First-principles data

crystal & symmetry & case & method & remark & result & measured \\
\hline
InGa3AlP5 & Cm & - & PET-OMat-S (machine-learned potential) & - & V/N 21.9 A^3/atom & - \\
triclinic RbScC2S4O2 & P-1, triclinic & - & r2SCAN & doubtful & electron effective mass 1.10 m0 & - \\
monoclinic BiSbSTeSe & Cm, monoclinic & (100) plane strained biaxially by +2% & r2SCAN+D3(BJ) & - & V/N 30.0 A^3/atom & - \\
Cd3Hg2Se5 & I-4m2 & +2% uniaxial strain along [100] & r2SCAN+SOC & - & V/N 29.1 A^3/atom & - \\
wurtzite BP & P63mc & +2.25% biaxial strain in the (11-20) plane & HSE06 & - & cell length a 3.234 Å; lattice parameter c 5.396 Å; ρ 2.878 g cm⁻³; average distance from each atom to its closest neighbor 1.969 Å; minimum distance from P to its nearest neighbors 1.969 Å; maximum first-shell bond length around phosphorus 2.017 Å & unstrained BP (cubic, F-43m): density 2.9 g/cm³ (298 K) \\
tetragonal CdNiOS & P4/nmm, tetragonal & - & PBEsol+SOC & - & D(E) averaged from about 0.2 eV below to about 0.2 eV above EF 0.506 states/eV per atom & - \\
orthorhombic Cs2PdS2 & Immm, orthorhombic & - & PBEsol & - & enthalpy of formation -0.94 eV/atom & - \\
CsRb3Tl2Ag2Te4 & Pm & on the lattice of CsRb3Tl2In2Te4 & HSE06 & without LO-TO splitting & highest-frequency Γ mode without LO–TO splitting 139 cm^-1 & - \\
tetragonal Fr2MnI5Cl & I4mm, tetragonal & - & PBEsol & - & net spin moment 0.34 μ_B/atom & - \\
monoclinic Pt2AuCu2 & C2/m, monoclinic & - & EAM (force field) & - & θD from elastic constants 243.7 K & - \\
HfV2S3Se3 & P3m1 & on the lattice of HfSn2S3Se3 & EV93 & - & D(E) averaged from about 0.2 eV below to about 0.2 eV above EF 0.735 states/eV per atom; electron spin polarization in an energy window around EF 85.58 %; maximum local spin moment 1.511 Bohr magnetons & - \\
cubic HfCu4Pt & F-43m, cubic & - & LDA & - & D(E) averaged from about 0.2 eV below to about 0.2 eV above EF 0.425 states/eV per atom & - \\
Sn3C & Imm2 & - & LDA & doubtful: it includes the strain energy of another functional's geometry & enthalpy of formation 0.54 eV/atom & - \\
tetragonal LaTaO4 & I4_1/a, tetragonal & (001) plane strained biaxially by +2.4% & r2SCANh+SOC & - & calculated smallest direct gap 6.167 eV; strain-induced change in total energy 12.43 meV per atom; ⟨σ∥⟩ (tension positive) 5.630 GPa & - \\
cubic double perovskite Sr2AlTaO6 & - & +2.4% strain applied along the [001] axis & r2SCAN & - & V/N 11.9 A^3/atom & - \\
orthorhombic ordered MgZn0.5Cd0.5PtO4 & Imm2, orthorhombic & - & r2SCAN & - & maximum first-shell bond length around magnesium 2.138 Å & - \\
BeCu2Cl4 & I-42m & - & GFN1-xTB (tight binding) & - & elastic stiffness c44 14.25 GPa; Poisson's ratio (Voigt–Reuss–Hill average) 0.366; longitudinal sound velocity vl (polycrystalline) 3.931 km s⁻¹; transverse acoustic velocity vT in polycrystalline form 1.808 km s⁻¹; θD from elastic constants 218.3 K & - \\
MgSiO3 post-perovskite & Cmcm & +3.38% shear strain between [010] and [100] & WC & - & calculated band gap Eg 5.14 eV & unstrained MgSiO3 (enstatite, Pbca): band gap 8.8 eV (300 K, normal-incidence specular reflectance) \\
rhombohedral Ni3B & R-3c, rhombohedral & - & rMS-RPBEl & - & V/N 9.9 A^3/atom & Ni3B (Pnma): volume 9.48 Å³/atom (293 K, diffraction) \\
orthorhombic ordered Mg0.5Hg0.5Te & Pmn2_1, orthorhombic & - & PBEsol & doubtful & direction-averaged optical dielectric constant 9.332; long-wavelength refractive index n∞ averaged over polarisation directions 3.055 & - \\
orthorhombic BaCaMgTe3 & Cmcm, orthorhombic & +3% (100) biaxial strain, out-of-plane dimension fixed & r2SCAN & - & strain-induced change in total energy 9.792 meV per atom; ⟨σ∥⟩ (tension positive) 1.363 GPa & - \\
tetragonal SrMgF4 & I4_1/a, tetragonal & - & PBEsol & - & enthalpy of formation -3.69 eV/atom & - \\
triclinic Cu3As2O8 & P-1, triclinic & - & MS0 & not the ground state & maximum local spin moment 0.746 Bohr magnetons & - \\
Cr3Si-type V3Pt & - & - & r2SCAN & - & ρ 10.56 g cm⁻³; average distance from each atom to its closest neighbor 2.462 Å; cell length a 4.783 Å; average of the 12 shortest interatomic distances from the Pt site 2.674 Å & a = 4.814 Å (A15) \\
monoclinic ordered CdS0.75Te0.25 & Pm, monoclinic & - & r2SCAN & - & enthalpy of formation -0.73 eV/atom & - \\
Mg2ZrS2O2 & Cm & - & r2SCAN+D3(BJ)-ATM & - & hole effective mass (harmonic mean over directions) 0.711 m0 & - \\
triclinic RbLi2BiBr3Cl3 & P1, triclinic & - & PBEsol & doubtful & hole effective mass (harmonic mean over directions) 2.537 m0 & - \\
tetragonal WTiSi2 & P4mm, tetragonal & lattice fixed to that of WMoSi2 & LAK & - & D(E) averaged from about 0.2 eV below to about 0.2 eV above EF 0.446 states/eV per atom; average vF 5.352 10⁵ m/s & - \\
monoclinic PbCl2 & P2_1/m, monoclinic & - & PBEsol & - & V/N 28.8 A^3/atom & PbCl2 (Pnma): volume 25.91 Å³/atom (diffraction) \\
tetragonal PbTe3 & P4/mmm, tetragonal & - & MS-PBEl & doubtful & D(E) averaged from about 0.2 eV below to about 0.2 eV above EF 0.432 states/eV per atom; average vF 10.47 10⁵ m/s & - \\
trigonal Ni2AuSn2 & P3m1, trigonal & at 6 gigapascals & PBEsol & - & D(E) averaged from about 0.2 eV below to about 0.2 eV above EF 0.387 states/eV per atom & - \\
beta-SrCN2 & R-3m & +3.6% shear strain between [11-20] and [0001] & PBEsol & - & strain-induced change in total energy 0.389 meV per atom; shearing stress 0.214 GPa & - \\